Computed values

According to HSE06 hybrid DFT, Mo3As2O12 [P21/c, monoclinic] has a static dielectric constant ε0 of 7.3.
At the r2SCAN meta-GGA level, Be2TeSe [I-42d, tetragonal] shows a static dielectric constant ε0 of 8.0.
At the r²SCAN+rVV10, with HSE06's ε∞ level, Gd3FeO6 [Cmc21, orthorhombic] shows a static dielectric constant ε0 of 14.4.
According to r2SCAN meta-GGA, Li3BiS3 [P-31m, trigonal] has a static dielectric constant ε0 of 27.6.
Experimentally, Bi2Mo3O12 (P21/c) has a static permittivity of 19 (ceramic, at microwave frequency). At the HSE06 hybrid DFT level, α-Bi2Mo3O12 shows a static dielectric constant ε0 of 21.2.
At the r2SCAN meta-GGA level, BaSb2O(BO3)2 [Pnma, orthorhombic] shows a static dielectric constant ε0 of 10.5.
At the r²SCAN0 level, Ba2Ge3O8 [P21/c] shows a static dielectric constant ε0 of 8.6.
In the lab, Sr5Nb4O15 (P-3c1) shows a static permittivity of 40 (polycrystal, 93% dense, microwave resonator). At the r²SCANh level, Sr5Nb4O15 [P-3c1] shows a static dielectric constant ε0 of 62.4.
At the r2SCAN meta-GGA level, Zn2SnSe4 [I-42m, tetragonal] shows a static dielectric constant ε0 of 9.9.
According to r²SCANh, BaGa2GeSe6 [P1] has a static dielectric constant ε0 of 14.0.
At the r²SCAN+rVV10 level, MgGa2SiN4 [Pmn21] shows a static dielectric constant ε0 of 9.0.
At the r²SCAN, with PBEsol+U's ε∞ level, CdInCrS4 [Imma, orthorhombic] shows a static dielectric constant ε0 of 13.1.
According to r²SCAN+U, with HSE06's ε∞, Ca2Mn(OH)6 [P21/c] has a static dielectric constant ε0 of 12.4.
According to r²SCAN+U, with HSE06's ε∞, Mn2Ti3O8 [C2/m] has a static dielectric constant ε0 of 33.5.
At the r2SCAN meta-GGA level, dolomite-type MgSn(BO3)2 shows a static dielectric constant ε0 of 8.1.
According to r²SCANh, CaAl2S4 [Fddd, orthorhombic] has a static dielectric constant ε0 of 9.2.
At the r²SCANh level, SrCrO4 [P21/c, monoclinic] shows a static dielectric constant ε0 of 8.9.
According to r²SCANh, BaGa2GeS6 [P1, triclinic] has a static dielectric constant ε0 of 12.7.
According to r²SCAN+U, with HSE06's ε∞, MgNi9O10 [P-1, triclinic] has a static dielectric constant ε0 of 11.5.
When Mg3V2O8 (Cmce) is measured, the static permittivity is 9.4 (ceramic, microwave frequency). At the r²SCAN0 level, Mg3V2O8 [Cmce, orthorhombic] shows a static dielectric constant ε0 of 8.7.
At the HSE06 hybrid DFT level, MgS2O7 [P-1, triclinic] shows a static dielectric constant ε0 of 4.4.
According to r²SCANh, Ca2Ge3O8 [C2/m] has a static dielectric constant ε0 of 9.9.
As measured, Nb2O5 (amorphous) has a static permittivity of 41.4 (ac value). According to HSE06 hybrid DFT, ζ-Nb2O5 has a static dielectric constant ε0 of 34.4.
At the r2SCAN meta-GGA level, Pb7Ti3O20 [Cmmm, orthorhombic] shows a static dielectric constant ε0 of 46.0.